Calculated properties

Compound, Space group, System, experiment, Functional, Remark, Result
InGeP, P3m1, "(0001) biaxial strain, ε = +1.5%", -, HSE06 hybrid DFT, -, calculated E_gap 0.56 eV
Pb4CdS2Se3, R3m, under 2 GPa, -, HSE06 hybrid DFT, doubtful, calculated E_gap 0.77 eV
La2Rh3Ag, R-3m, -, -, vdW-DF3-opt1, -, calculated E_gap 0.00 eV
copper(II) carbodiimide (CuCN2), R-3m, -, CuCN2 (Cmcm): volume 10.86 Å³/atom (diffraction), GGA-PBEsol, -, volume 9.9 Å3/atom
GaSbSe, Cm, under 1 GPa, -, GLLB-SC, -, calculated E_gap 1.86 eV
Rb2NbBr2I4, C2/m, uniaxial [100] strain of +0.5%, -, vdW-DF-cx, -, D(E) averaged from about 0.2 eV below to about 0.2 eV above EF 0.986 states/eV per atom
LuNbO4, I41/amd, -, -, GGA-PBEsol, without LO-TO splitting, highest-frequency Γ mode without LO–TO splitting 908 1/cm
YAgCuCd, F-43m, -, -, rSCAN, -, formation energy per atom -0.24 eV/atom
VWFe2Co8, P-4m2, -, -, GGA-PBEsol, doubtful, total magnetic moment per atom 0.96 μB per atom
NaBaAs, P-62m, -, -, HSE06 hybrid DFT, -, calculated lowest direct band-gap energy E_dir 1.390 eV; direction-averaged hole mass mh (harmonic mean) 0.315 m₀
Sr9Cd4Bi9, Pbam, "(010) biaxial strain, ε = +1%", -, HSE06 hybrid DFT, -, D(E) averaged from about 0.4 eV below to about 0.4 eV above EF 0.245 states/eV per atom; strain energy Es 1.323 meV per atom; mean in-plane stress σ∥ (positive = tensile) 0.580 GPa
GaP, R-3m, -, "GaP (phase not stated): band gap 2.34 eV (1.6 K, donor-acceptor pair luminescence)", GGA-PBEsol, -, calculated E_gap 0.69 eV
calcium indate (CaIn2O4), Fd-3m, -, "CaIn2O4 (Pnma): band gap 3.2 eV (powder, approximate, RuO2-loaded photocatalyst)", HSEsol, -, calculated lowest direct band-gap energy E_dir 3.437 eV
TiNi5As, P4/mmm, -, -, r2SCAN meta-GGA, -, D(E) averaged from about 0.2 eV below to about 0.2 eV above EF 0.444 states/eV per atom
Sc5Co4Pb, P4/mmm, -, -, PBEsol+DMFT, -, largest persistent d-electron local moment in the paramagnet 0.222 Bohr magnetons; largest equal-time local magnetic moment of any d shell 1.419 Bohr magnetons; mass enhancement m*/m 1.323
Y2HfO5, Cmcm, "(001) biaxial strain, ε = -1.2%", -, GGA-PBEsol, -, direction-averaged hole mass mh (harmonic mean) 1.631 m₀; strain energy Es 4.577 meV per atom; mean in-plane stress σ∥ (positive = tensile) -3.853 GPa
BaVNiP2, I-4m2, "+2% biaxial strain in the (001) plane, other dimensions held", -, OFR2, -, total magnetic moment per atom 0.20 μB per atom
SrLiSeF, P4/nmm, -, -, PET-MAD-S 1.6 (machine-learned potential), -, wavenumber of the lowest-lying optical phonon at the Brillouin zone centre (negative if imaginary) 82.95 1/cm
V2Co3Pd, C2, -, -, SOGGA11, -, formation energy per atom -0.12 eV/atom
SnGe5, Cm, at 1.5 GPa, -, GGA-PBEsol, -, volume 24.2 Å3/atom
VAg3, I4/mmm, -, -, MACE-MPA-0 (machine-learned potential), not the ground state, "elastic constant C44 48.70 GPa; Poisson's ratio νH in the Hill approximation 0.334; polycrystalline longitudinal elastic wave velocity vl 3.808 km s⁻¹; speed of sound (shear waves, polycrystal) 1.903 km s⁻¹; Debye temperature (elastic) 244.8 K"
Pb3CdSe2Te2, R-3m, "(11-20) biaxial strain, ε = -1.5%", -, EV93, -, calculated E_gap 0.73 eV
DyAgCu4, F-43m, "(111) biaxial strain, ε = -2%", -, PBEsol+SOC, -, calculated E_gap 0.00 eV
RhCo5Ni4, P3m1, -, -, GGA-PBEsol, -, D(E) averaged from about 0.2 eV below to about 0.2 eV above EF 1.095 states/eV per atom; spin polarization near the Fermi level -56.19 %; max. atomic spin moment ms 1.766 Bohr magnetons
Hf3V, Cmcm, -, -, PET-OMat-S (machine-learned potential), -, "Voigt–Reuss–Hill shear modulus 21.11 GPa; E_Hill 59.35 GPa; Poisson's ratio νH in the Hill approximation 0.406; polycrystalline longitudinal elastic wave velocity vl 3.332 km s⁻¹; speed of sound (shear waves, polycrystal) 1.328 km s⁻¹; Debye temperature (elastic) 164.1 K"
lanthanum zirconate (La2Zr2O7), C2/m, -, "La2Zr2O7 (pyrochlore, Fd-3m): density 6.0941 g/cm³ (ceramic, theoretical density from XRD cell, X-ray lattice parameter)", r2SCAN meta-GGA, -, volumetric mass density 4.745 g/cc; mean nearest-neighbour distance 2.059 Å; lattice parameter a 7.187 Å; cell length b 10.03 Å; c 5.651 Å; β (conventional cell) 100.5 deg
alpha-PbO, P4/nmm, +2.25% shear strain between [100] and [001], "unstrained PbO (P4/nmm): smallest direct gap 2.84 eV (300 K, optical absorption)", vdW-DF-cx, -, calculated lowest direct band-gap energy E_dir 1.988 eV
zinc(II) selenide (ZnSe), P42/mnm, "(100) biaxial strain, ε = -1.5%", unstrained ZnSe (F-43m): volume 22.55 Å³/atom (diffraction), MACE-MPA-0 (machine-learned potential), -, volume 24.7 Å3/atom
NpCu4Al8, I4/mmm, "(001) biaxial strain, ε = +3%", -, PET-OMat-S (machine-learned potential), -, strain energy Es 16.45 meV per atom; mean in-plane stress σ∥ (positive = tensile) 5.475 GPa
Mg2ZnBN3, P63/mmc, -0.75% biaxial strain in the (0001) plane, -, MN12-L, -, calculated lowest direct band-gap energy E_dir 0.940 eV
V3Rh3Co2, Immm, at 12 GPa, -, PBEsol+DMFT, -, largest persistent d-electron local moment in the paramagnet 0.580 Bohr magnetons; largest equal-time local magnetic moment of any d shell 1.914 Bohr magnetons; mass enhancement m*/m 1.431
CS2, Cmce, at 0.5 GPa, -, r²SCAN+D3(BJ), -, Voigt–Reuss–Hill shear modulus 3.51 GPa; E_Hill 9.41 GPa; Poisson's ratio νH in the Hill approximation 0.341